First-principles data

- L12-ordered Fe3Pt: revPBE near-Fermi-level density of states (DOS, window half-width ≈ 0.2 eV) 1.128 states/eV per atom, Fermi-surface average of v_F 3.099 10⁵ m/s, spin polarization near the Fermi level -62.95 %, highest spin magnetic moment among all atomic sites 2.696 Bohr magnetons; vs measured: ordered moment = 2.7 μB (for Fe)
- Co2PtNiSi4 in Pm, +4.5% shear strain between [100] and [010]: PBE near-Fermi-level density of states (DOS, window half-width ≈ 0.2 eV) 0.278 states/eV per atom, strain energy E_s 9.648 meV per atom, shear stress component 5.328 GPa